{"formula": "BaAsO3", "sg": "Fm-3m", "xc": "DFT (PBEsol)", "atomic volume [Å3/atom]": 13}
{"formula": "Zr2WMoS8", "sg": "Pmm2", "xc": "GFN1-xTB (tight binding)", "remark": "doubtful: it relaxed to a cell whose proportions differ from the given one's by over 8%", "atomic volume [Å3/atom]": 19}
{"formula": "C", "sg": "R-3m", "observed": "C (Fd-3m): volume = 5.67 Å³/atom (diffraction)", "xc": "DFT-LDA", "atomic volume [Å3/atom]": 9}
{"formula": "YNi3Si2", "sg": "P6/mmm", "xc": "r2SCAN meta-GGA", "atomic volume [Å3/atom]": 14}
{"formula": "C4H10N2O4", "sg": "P212121", "observed": "volume = 8.11 Å³/atom (diffraction)", "xc": "DFT-LDA", "atomic volume [Å3/atom]": 7}
{"formula": "Cs2MnF5", "sg": "P4/mmm", "case": "+1.5% biaxial strain in the (001) plane", "xc": "PET-OMat-S (machine-learned potential)", "remark": "not the ground state", "atomic volume [Å3/atom]": 23}
{"formula": "Zr3NbGa2C2", "sg": "P-3m1", "case": "P-3m1 configuration, 0% heteroatomic pairs", "xc": "r2SCAN meta-GGA", "atomic volume [Å3/atom]": 16}
{"formula": "Ti3VFe4", "sg": "P4/mmm", "xc": "MACE-MPA-0 (machine-learned potential)", "atomic volume [Å3/atom]": 13}